First-principles data

DFT-PBEsol run on Sr3Ge2As4 [P2_1/c], (001) plane strained biaxially by +2% finished: mean atomic volume = 27.5 Å3/atom [experiment: unstrained Sr3Ge2As4 (P21/c): volume = 27.21 Å³/atom (diffraction)]
PET-OMat-S (machine-learned potential) run on CoIn2TiO6 [P-6m2] finished: mean atomic volume = 12.4 Å3/atom
MACE-MPA-0 (machine-learned potential) run on WS2 [P4_2/mnm] finished: mean atomic volume = 18.1 Å3/atom [experiment: WS2 (R3m): volume = 17.74 Å³/atom (diffraction)]
SevenNet-0 (machine-learned potential) run on ordered Cd0.5Zn0.5S [Pm] finished: mean atomic volume = 23.1 Å3/atom